Simulation summary

The point defect V(Se)^{0} (site 1 of 5) in Cd8S3Se5 (P3m1, no. 156) (48-atom cell, μi = μi(pure element)) was studied in DFT-HSE06, where its formation energy equals 3.2 eV.
Within DFT-HSE06, half-Heusler TiNiSb is found to have a density of states within about 0.4 eV of the Fermi level of 0.651 states/eV per atom.
V2Pt (Fmmm, no. 69) was studied in MGGAC, where its density of states within about 0.2 eV of the Fermi level equals 1.130 states/eV per atom and its mean Fermi velocity equals 2.973 10⁵ m/s.
Within DFT-PBEsol, the cubic cesium silver iron chloride(110) surface (14.3 Å slab) (remark: not the ground state) is found to have a magnetic moment of 0.5 μB/atom.
the Y2Hf2N3(001) surface (C2/m, no. 12) (10.9 Å slab) was studied in EV93, where its density of states within about 0.2 eV of the Fermi level equals 0.477 states/eV per atom.
Within DFT-HSE06, ZnTiNb2O8 (P2) is found to have a calculated widest gap near the Fermi level of 4.137 eV and a calculated gap between filled and empty levels of 4.137 eV.
Within r2SCAN+D3(BJ), the point defect Zr(Nb) in K2TaNbO6 (Cm, no. 8) (substitution level 1/4) (remark: doubtful: the moment doesn't fit the electron count, so bands are partly filled on this k-mesh) is found to have a net spin moment of the cell of 0.778 μB and a largest spin moment on one atom of 0.052 μB.
Within DFT-r2SCAN, Nb2CoRuAl (C2/c, no. 15) is found to have a formation energy of -0.2 eV/atom.
Within rVV10, PtPd2Te3Se3 (R3) is found to have a formation energy of -0.3 eV/atom.
Mn substituting for Sc in delafossite ScCuO2 (R-3m) (1 in 13) was studied in DD-RSH-CAM (remark: doubtful: the run may have ended in a false, metastable or unconverged electronic or spin state), where its calculated widest gap near the Fermi level equals 2.069 eV, its calculated gap between filled and empty levels equals 0.000 eV and its largest spin moment on one atom equals 4.399 μB. Experimentally, undoped ScCuO2 (3-layer polytype, R-3m) has an optical gap of 3.88 eV (powder, UV-vis absorption spectra).
Within DFT-r2SCAN, BaAu4As2 (C2/m, no. 12) is found to have a lattice constant a of 9.082 Å, a lattice constant b of 6.743 Å, a lattice constant c of 6.414 Å, a density of 10.31 g/cm³, a mean distance to the nearest neighbour of 2.623 Å and a β of the conventional cell of 118.2 °.
Within OFR2, the point defect Ir(Ti) in L12 titanium trialuminide (Pm-3m, no. 221) (25% Ir substitution) is found to have a density of states within about 0.4 eV of the Fermi level of 0.440 states/eV per atom.
Within PBEsol+DMFT, Rh6Ni5 (P-1, no. 2) is found to have a largest lasting moment of a d shell in the paramagnet of 0.239 μB, a largest instantaneous moment of a d shell of 1.292 μB and a mass enhancement of the quasiparticles of 1.570.
Within DFT-r2SCAN, the point defect Zn(Al) in PtPdAl (Pnma, no. 62) (substitution level 1/8) is found to have a lattice constant a of 5.410 Å, a lattice constant b of 4.080 Å, a lattice constant c of 7.857 Å, a mean distance from the doped site to its 10 nearest neighbours of 2.683 Å and a change in volume per atom of -0.018 %.
The point defect Zn(Ga) (site 3 of 3) in InGa5As6 (P-4m2, no. 115) (substitution level 1/20) was studied in DFT (LDA) (remark: doubtful: it includes the strain energy of another functional's geometry), where its substitution energy equals 0.6 eV.
Within DFT-r2SCAN, the Cd5S2Se3(11-20) surface (R3m, no. 160) (6.3 Å slab) is found to have an ionization potential of 6.0 eV.
Within PET-OMat-S (machine-learned potential), MgPbS2 (C2/m, no. 12) is found to have a bulk modulus of 58 GPa.
The point defect V(Pd)^{0} (next to 4 Mg, 4 Pd and 4 Pt) in Mg2PtPd3 (Cmmm, no. 65) (36-atom cell, μi = μi(pure element)) was studied in DFT-r2SCAN, where its formation energy equals 1.5 eV.
CsBeF3 (P212121) was studied in DFT-r2SCAN, where its electron effective mass equals 0.53 m_e.
Within HSE03, the Ag3SiTe4(010) surface (Pmn2_1, no. 31) (7.6 Å slab) is found to have a density of states within about 0.2 eV of the Fermi level of 0.278 states/eV per atom.
The (110) surface of VRh2Ga (P4/mmm) (3.9 Å film) was studied in r2SCAN+SOC, where its surface energy equals 2.2 J/m2.
CaMg5AlGa (C2/c) was studied in DFT-r2SCAN (remark: doubtful: the cell and its end members may not have kept one structure), where its energy of mixing from CaMg5Ga2 and CaMg5Al2 in the Immm structure equals 7.358 meV/atom.
Within DFT-PBEsol, the (100) surface of V2O3 (C2/m) (19.9 Å film) is found to have a work function of 5.1 eV. Measurements on V2O3 (R-3c) find a work function of 4.9 eV (photoemission spectroscopy).
The point defect Mg(Ni) (site 1 of 2) in SrNi4O8 (R-3m, no. 166) (6.25% Mg substitution) was studied in DFT-HSE06, where its net spin moment of the cell equals 6 μB and its largest spin moment on one atom equals 1.671 μB.
The point defect V(Zn)^{0} (4-fold site) in MgZn3Si2O8 (Imm2, no. 44) (28-atom cell, μi = μi(pure element)) was studied in vdW-DF-cx (remark: doubtful: it includes the strain energy of another functional's geometry), where its formation energy equals 5.1 eV.
Within DFT-HSE06, the point defect Ag(Cd) in Cd2Si2PAs3 (C2, no. 5) (substitution level 1/8) is found to have a calculated widest gap near the Fermi level of 1.563 eV and a calculated gap between filled and empty levels of 0.000 eV.
The point defect Zr(Y)^{0} in Y2ZrO5 (C2/c, no. 15) (32 atoms/cell) was studied in DFT-PBEsol, where its calculated widest gap near the Fermi level equals 4.055 eV and its calculated gap between filled and empty levels equals 0.000 eV.
tetracalcium trialuminate (I-43m, no. 217) was studied in evGW0@r2SCAN, where its calculated widest gap near the Fermi level equals 6.689 eV and its calculated gap between filled and empty levels equals 6.689 eV.
the cadmium oxide(110) surface (I4/mcm, no. 140) (10.8 Å slab) was studied in N12-SX (remark: doubtful: it includes the strain energy of another functional's geometry), where its surface energy equals 0.6 J/m2. Measurements on CdO (Fm-3m) find a mean surface energy of 0.5 J/m² (rough surface enthalpy from heat of dissolution of powder, heat of solution calorimetry).
Within DFT-r2SCAN, C49 titanium disilicide is found to have a lattice constant a of 3.528 Å, a lattice constant b of 13.51 Å, a lattice constant c of 3.565 Å, a density of 4.066 g/cm³, a mean distance to the nearest neighbour of 2.489 Å and a shortest distance between two atoms of 2.379 Å. Measurements on it find a density of 3.85 g/cm³ (C49, X-ray). Measurements on TiSi2 (Cmcm) find a = 3.55, b = 13.49, c = 3.55 Å (film, X-ray diffraction, on the paper's own axes).
Within r2SCAN+rVV10, a freestanding sheet of BiRhBr6 (C2, no. 5) (number of layers: 2) is found to have an electron affinity of 4.9 eV.
Within mBEEF, Sn4S6SeTe (P3m1) is found to have a density of states within about 0.4 eV of the Fermi level of 0.156 states/eV per atom.